formula & space group & method & V/N [Å³ per atom] & measured \\
\hline
orthorhombic tridymite (SiO$_{2}$) & C222$_{1}$, No. 20 & non-SCC DFTB (tight binding) & 14 & volume = 15.08 Å³/atom (diffraction) \\